| formula | symmetry | system | method | remark | result | experimental value |
|---|---|---|---|---|---|---|
| Cd2TeS | Pna21 | - | r2SCAN | - | cell volume per atom 30 Å^3/atom | - |
| orthorhombic dibismuth triselenide | - | - | vdW-DF-cx | - | cell volume per atom 28 Å^3/atom | volume = 28.11 Å³/atom (diffraction) |
| K4MgS3 | C2/m | - | r2SCAN+rVV10 | - | cell volume per atom 32 Å^3/atom | - |
| Cs2S4O13 | C2/c | - | HSE06 | - | calculated electronic band gap 6.9 eV | - |
| Ti3H5O | P-3m1 | - | r2SCAN | - | magnetic moment 0.0 Bohr magnetons per atom | - |
| Li4MgSi2 | R-3m | (10-17) surface | r2SCAN+rVV10 | - | E_surf 0.5 J/m2 | - |
| Cu2ZnMo2O8 | P21/c | - | r2SCAN | - | E_f -1.6 eV/atom | - |
| Ta4W18SbP | P4mm | - | r2SCAN | - | E_f 0.0 eV/atom | - |
| ZnBeS2 | Pmc21 | V_Zn^0, Zn-rich limit | r2SCAN | - | energy of formation 4.5 eV | - |
| AlCrO3(0001) slab | P63/mmc | - | r2SCAN | may be polar | E_surf 2.1 J/m2 | - |
| Sc5Hf3O9N3 | R-3 | - | HSE06 | - | magnetic moment 0.0 Bohr magnetons per atom | - |
| KAuIn3Pb | Cmcm | - | r2SCAN | - | elastic shear modulus 19 GPa; Young's modulus E 49 GPa | - |
| Na3Ta3W8N16 | R-3m | - | r2SCAN+rVV10 | - | volumetric mass density 11.55 g/cm^3; E_coh 6.49 eV/atom; total density of states (TDOS) at E_F 0.184 per eV per atom | - |
| cubic sodium magnesium trifluoride | - | - | HSE06 | - | calculated electronic band gap 8.3 eV | - |
| Zr4BN | Imma | - | PBEsol | - | K_0 127 GPa | - |
| Ti6NiPd | Pm-3 | - | r2SCAN | the magnetic order is undecided | largest atomic magnetic moment 0.29 Bohr magnetons; magnetic polarization J 0.00 T; magnitude of the spin polarisation P at the Fermi energy 0.00 %; energy of the lowest non-ferromagnetic order relative to the ferromagnetic state -9 meV per magnetic atom | - |